Measurements on RuAl (Pm-3m) at ambient pressure find a Poisson's ratio of 0.28 (polycrystal, experimental column of Table 8). B2 ruthenium aluminide (Pm-3m) (12 GPa) was studied in PBEsol, where its c44 equals 161.5 GPa, its isotropic Poisson ratio (VRH) equals 0.286, its polycrystalline longitudinal sound velocity equals 7.310 km s⁻¹, its transverse acoustic velocity vT in polycrystalline form equals 4.005 km s⁻¹ and its θD^el equals 572.1 K.
Experiment gives NbC (Fm-3m) at ambient pressure a Poisson's ratio of 0.229 and a Debye temperature of 790 K (calorimetric, T³ term of the low-temperature heat capacity). Experiment gives NbC (rock salt, Fm-3m) at ambient pressure a C44 of 150 GPa (single crystal). Within PBEsol, cubic niobium carbide (2.5 GPa) is found to have a c44 of 172.3 GPa, an isotropic Poisson ratio (VRH) of 0.231, a polycrystalline longitudinal sound velocity of 8.835 km s⁻¹, a transverse acoustic velocity vT in polycrystalline form of 5.224 km s⁻¹ and a θD^el of 776.7 K.
Within PET-OMAD-S (machine-learned potential), BaAgSF (P4/nmm) is found to have a c44 of 33.45 GPa, an isotropic Poisson ratio (VRH) of 0.288, a polycrystalline longitudinal sound velocity of 3.929 km s⁻¹, a transverse acoustic velocity vT in polycrystalline form of 2.143 km s⁻¹ and a θD^el of 261.1 K.
Within PET-OMAD-S (machine-learned potential), GaScAl2N4 (R-3m) is found to have a c44 of 139.8 GPa, an isotropic Poisson ratio (VRH) of 0.218, a polycrystalline longitudinal sound velocity of 9.449 km s⁻¹, a transverse acoustic velocity vT in polycrystalline form of 5.677 km s⁻¹ and a θD^el of 889.3 K.
Within EAM (force field), CoAl3 (P4/mmm) is found to have a c44 of 47.00 GPa and an isotropic Poisson ratio (VRH) of 0.310.
Within PBEsol, TaWMoAl (F-43m) is found to have a c44 of 103.4 GPa, a ħω_p (directional average) of 5.551 eV, a directionally averaged resistivity–mean free path product of 6.735 10⁻¹⁶ Ω m² and an isotropic Poisson ratio (VRH) of 0.416.
TiTaGe2 (P4/mmm) was studied in MACE-MPA-0 (machine-learned potential), where its c44 equals 33.13 GPa, its isotropic Poisson ratio (VRH) equals 0.317, its polycrystalline longitudinal sound velocity equals 5.140 km s⁻¹, its transverse acoustic velocity vT in polycrystalline form equals 2.661 km s⁻¹ and its θD^el equals 342.7 K.
Hf2Au (I4/mmm) was studied in PET-OMAD-S (machine-learned potential), where its c44 equals 82.26 GPa, its isotropic Poisson ratio (VRH) equals 0.354, its polycrystalline longitudinal sound velocity equals 3.479 km s⁻¹, its transverse acoustic velocity vT in polycrystalline form equals 1.654 km s⁻¹ and its θD^el equals 204.6 K.
Measurements on Ti (P6/mmm) at ambient pressure find a C44 of 70.5 GPa (300 K, measured polycrystal stiffness). Measurements on Ti (P63/mmc) at ambient pressure find a longitudinal speed of sound of 6260 m/s (293 K), a transverse speed of sound of 3.1 km/s (iodide titanium crystal bar) and a Debye temperature of 420 K (compiled low-temperature limit). Measurements on Ti (hcp, P63/mmc) at ambient pressure find a Poisson's ratio of 0.33. Within PET-OMAD-S (machine-learned potential), ω-titanium (12 GPa) is found to have a c44 of 42.13 GPa, an isotropic Poisson ratio (VRH) of 0.318, a polycrystalline longitudinal sound velocity of 6.474 km s⁻¹, a transverse acoustic velocity vT in polycrystalline form of 3.346 km s⁻¹ and a θD^el of 452.6 K.
Measurements on InP (F-43m) find a C44 of 46 GPa, a Poisson's ratio of 0.36, a Knoop hardness of 535 kgf/mm², or 5.25 GPa (zincblende, 300 K), a longitudinal speed of sound of 4.99 km/s, a transverse speed of sound of 3.08 km/s and a Debye temperature of 321 K (zincblende, 0 K). Within PBEsol, zinc blende indium phosphide (F-43m) is found to have a c44 of 43.28 GPa, an isotropic Poisson ratio (VRH) of 0.292, a Vickers hardness HV from an empirical formula of 4.873 GPa, a polycrystalline longitudinal sound velocity of 4.796 km s⁻¹, a transverse acoustic velocity vT in polycrystalline form of 2.599 km s⁻¹ and a θD^el of 294.0 K.
Experiment gives InN (P63mc) a nanoindentation hardness of 8.8 GPa (295 K, nanoindentation on the basal faces) and a Debye temperature of 660 K (298 K). Experiment gives InN (P63mc) a C44 of 55 GPa (film, grazing-incidence inelastic x-ray scattering). wurtzite indium nitride was studied in PBEsol, where its c44 equals 47.66 GPa, its isotropic Poisson ratio (VRH) equals 0.325, its Vickers hardness HV from an empirical formula equals 8.119 GPa, its polycrystalline longitudinal sound velocity equals 5.488 km s⁻¹, its transverse acoustic velocity vT in polycrystalline form equals 2.794 km s⁻¹ and its θD^el equals 373.6 K.
Within MACE-MPA-0 (machine-learned potential), Ag2BC2 (I4/mmm) (remark: doubtful: it relaxed to a cell whose proportions differ from the given one's by over 8%) is found to have a c44 of 13.19 GPa, an isotropic Poisson ratio (VRH) of 0.421, a polycrystalline longitudinal sound velocity of 5.015 km s⁻¹, a transverse acoustic velocity vT in polycrystalline form of 1.853 km s⁻¹ and a θD^el of 273.3 K.
HfSiS (P4/nmm) was studied in PBEsol, where its c44 equals 98.48 GPa, its isotropic Poisson ratio (VRH) equals 0.217, its polycrystalline longitudinal sound velocity equals 5.934 km s⁻¹, its transverse acoustic velocity vT in polycrystalline form equals 3.568 km s⁻¹ and its θD^el equals 464.8 K.
MoSiAs (P4/nmm) was studied in PET-OMAD-S (machine-learned potential), where its c44 equals 85.68 GPa, its isotropic Poisson ratio (VRH) equals 0.317, its polycrystalline longitudinal sound velocity equals 5.860 km s⁻¹, its transverse acoustic velocity vT in polycrystalline form equals 3.033 km s⁻¹ and its θD^el equals 409.2 K.
When Mg3Sb2 (P-3m1) is measured, the longitudinal speed of sound is 3.79 km/s, the transverse speed of sound is 1.984 km/s (polycrystal, resonant ultrasound spectroscopy) and the Debye temperature is 241 K (single crystal, calorimetric, T^3 term of low-temperature heat capacity). Within PBEsol, α-magnesium antimonide is found to have a c44 of 17.44 GPa, an isotropic Poisson ratio (VRH) of 0.314, a polycrystalline longitudinal sound velocity of 4.178 km s⁻¹, a transverse acoustic velocity vT in polycrystalline form of 2.175 km s⁻¹ and a θD^el of 245.2 K.
Within PET-MAD-S 1.6 (machine-learned potential), ordered Sc0.5In0.5N (P-4m2) is found to have a c44 of 70.77 GPa, an isotropic Poisson ratio (VRH) of 0.338, a polycrystalline longitudinal sound velocity of 6.243 km s⁻¹, a transverse acoustic velocity vT in polycrystalline form of 3.090 km s⁻¹ and a θD^el of 417.6 K.
HfZrTi2N4 (P4/mmm) was studied in MACE-MPA-0 (machine-learned potential), where its c44 equals 104.0 GPa, its isotropic Poisson ratio (VRH) equals 0.285, its polycrystalline longitudinal sound velocity equals 7.361 km s⁻¹, its transverse acoustic velocity vT in polycrystalline form equals 4.037 km s⁻¹ and its θD^el equals 603.5 K.
ScCuAs2 (P4/nmm) was studied in PET-OMAD-S (machine-learned potential), where its c44 equals 56.26 GPa, its isotropic Poisson ratio (VRH) equals 0.269, its polycrystalline longitudinal sound velocity equals 5.112 km s⁻¹, its transverse acoustic velocity vT in polycrystalline form equals 2.872 km s⁻¹ and its θD^el equals 374.8 K.
Within PET-OMAD-S (machine-learned potential), GeSi2 (P3m1) is found to have a c44 of 42.45 GPa, an isotropic Poisson ratio (VRH) of 0.253, a Vickers hardness HV from an empirical formula of 7.172 GPa, a polycrystalline longitudinal sound velocity of 6.477 km s⁻¹, a transverse acoustic velocity vT in polycrystalline form of 3.723 km s⁻¹ and a θD^el of 447.6 K.
TiVC2 (P4/mmm) was studied in PET-OMAD-S (machine-learned potential), where its c44 equals 141.2 GPa, its isotropic Poisson ratio (VRH) equals 0.225, its polycrystalline longitudinal sound velocity equals 9.355 km s⁻¹, its transverse acoustic velocity vT in polycrystalline form equals 5.576 km s⁻¹ and its θD^el equals 875.0 K.
AuAg2Sn (P-3m1) was studied in PET-MAD-S 1.6 (machine-learned potential), where its c44 equals 22.31 GPa, its isotropic Poisson ratio (VRH) equals 0.399, its polycrystalline longitudinal sound velocity equals 3.136 km s⁻¹, its transverse acoustic velocity vT in polycrystalline form equals 1.286 km s⁻¹ and its θD^el equals 161.2 K.
Within PET-OMAD-S (machine-learned potential), InAl2As2Sb (I-4m2) is found to have a c44 of 37.86 GPa, an isotropic Poisson ratio (VRH) of 0.282, a Vickers hardness HV from an empirical formula of 4.367 GPa, a polycrystalline longitudinal sound velocity of 4.559 km s⁻¹, a transverse acoustic velocity vT in polycrystalline form of 2.514 km s⁻¹ and a θD^el of 279.3 K.
Within LDA, Li2CuPb (F-43m) is found to have a c44 of 54.86 GPa, an isotropic Poisson ratio (VRH) of 0.265, a polycrystalline longitudinal sound velocity of 3.697 km s⁻¹, a transverse acoustic velocity vT in polycrystalline form of 2.090 km s⁻¹ and a θD^el of 277.1 K.
Ti2RuCu (P4/mmm) was studied in SevenNet-l3i5 (machine-learned potential), where its c44 equals 60.88 GPa, its isotropic Poisson ratio (VRH) equals 0.370, its polycrystalline longitudinal sound velocity equals 5.644 km s⁻¹, its transverse acoustic velocity vT in polycrystalline form equals 2.567 km s⁻¹ and its θD^el equals 351.0 K.
TiAgNiAl (P4mm) was studied in MACE-MPA-0 (machine-learned potential), where its c44 equals 71.36 GPa, its isotropic Poisson ratio (VRH) equals 0.323, its polycrystalline longitudinal sound velocity equals 5.293 km s⁻¹, its transverse acoustic velocity vT in polycrystalline form equals 2.707 km s⁻¹ and its θD^el equals 367.1 K.
Al2NP (R3m) was studied in LDA, where its c44 equals 49.98 GPa, its isotropic Poisson ratio (VRH) equals 0.296, its Vickers hardness HV from an empirical formula equals 8.400 GPa, its polycrystalline longitudinal sound velocity equals 8.291 km s⁻¹, its transverse acoustic velocity vT in polycrystalline form equals 4.459 km s⁻¹ and its θD^el equals 605.3 K.
Within PET-MAD-S 1.6 (machine-learned potential), ordered AlAs0.25P0.75 (P-4m2) is found to have a c44 of 59.90 GPa, an isotropic Poisson ratio (VRH) of 0.250, a Vickers hardness HV from an empirical formula of 6.915 GPa, a polycrystalline longitudinal sound velocity of 7.114 km s⁻¹, a transverse acoustic velocity vT in polycrystalline form of 4.109 km s⁻¹ and a θD^el of 491.5 K.
Within PET-OMat-S (machine-learned potential), GaIn2As2Sb (I-4m2) is found to have a c44 of 30.55 GPa, an isotropic Poisson ratio (VRH) of 0.287, a Vickers hardness HV from an empirical formula of 3.503 GPa, a polycrystalline longitudinal sound velocity of 3.828 km s⁻¹, a transverse acoustic velocity vT in polycrystalline form of 2.091 km s⁻¹ and a θD^el of 224.0 K.
Within PET-MAD-S 1.6 (machine-learned potential), HfVNb2N4 (P-6m2) is found to have a c44 of 154.8 GPa, an isotropic Poisson ratio (VRH) of 0.220, a polycrystalline longitudinal sound velocity of 7.265 km s⁻¹, a transverse acoustic velocity vT in polycrystalline form of 4.351 km s⁻¹ and a θD^el of 657.5 K.
Within PBEsol, TiRu (Pm-3m) (on the lattice of HfRu) is found to have a c44 of 51.81 GPa, a ħω_p (directional average) of 3.945 eV, a directionally averaged resistivity–mean free path product of 19.69 10⁻¹⁶ Ω m², an isotropic Poisson ratio (VRH) of 0.232, a polycrystalline longitudinal sound velocity of 5.230 km s⁻¹ and a transverse acoustic velocity vT in polycrystalline form of 3.088 km s⁻¹.
Within PET-OMAD-S (machine-learned potential), ScInGaN3 (P3m1) is found to have a c44 of 87.17 GPa, an isotropic Poisson ratio (VRH) of 0.293, a polycrystalline longitudinal sound velocity of 6.842 km s⁻¹, a transverse acoustic velocity vT in polycrystalline form of 3.703 km s⁻¹ and a θD^el of 552.5 K.
Experiment gives Ba (A2, Im-3m) a Poisson's ratio of 0.28 (298 K). Within PBEsol, Ba (barium) (Fm-3m) is found to have a c44 of 10.82 GPa and an isotropic Poisson ratio (VRH) of 0.261.